Q: What does GGA-PBEsol give for orthorhombic WSnO<sub>4</sub> (+1.5% biaxial strain in the (001) plane) (remark: without LO-TO splitting)?
A: The highest zone-center phonon is 949 cm⁻¹.
In the lab, unstrained WSnO4 (Pnna) shows a highest zone-centre phonon of 778 cm⁻¹ (powder, micro-Raman spectroscopy).

Task: estimate the GGA-PBEsol result for famatinite Cu<sub>3</sub>SbS<sub>4</sub> in I-42m (remark: without LO-TO splitting).
Answer: highest zone-center phonon 306 cm⁻¹
Experimentally, Cu3SbS4 (I-42m) has a highest zone-centre phonon of 340 cm⁻¹ (nanostructure, micro-Raman).

Q: What does r2SCAN+D3(BJ) give for RbScO<sub>2</sub> in P6<sub>3</sub>/mmc (at 3 GPa) (remark: without LO-TO splitting)?
A: The highest zone-center phonon is 621 cm⁻¹.

Task: estimate the r2SCAN+D3(BJ) result for CuCN in P6mm (remark: doubtful: it relaxed to a cell whose proportions differ from the given one's by over 8%; without LO-TO splitting).
Answer: highest zone-center phonon 2260 cm⁻¹

Q: What does GGA-PBEsol give for Si<sub>7</sub>C in P-4m2 (-1.6% biaxial strain in the (110) plane) (remark: without LO-TO splitting)?
A: The highest zone-center phonon is 571 cm⁻¹.

Task: estimate the r2SCAN meta-GGA result for Ti<sub>2</sub>TaMo<sub>3</sub> in Cmmm (remark: without LO-TO splitting).
Answer: highest zone-center phonon 255 cm⁻¹

Q: What does r2SCAN meta-GGA give for K<sub>2</sub>InTlI<sub>6</sub> in R3 (remark: without LO-TO splitting)?
A: The highest zone-center phonon is 123 cm⁻¹.

Task: estimate the SevenNet-0 (machine-learned potential) result for CaLa<sub>2</sub>InS in P4/mmm (remark: without LO-TO splitting).
Answer: highest zone-center phonon 360 cm⁻¹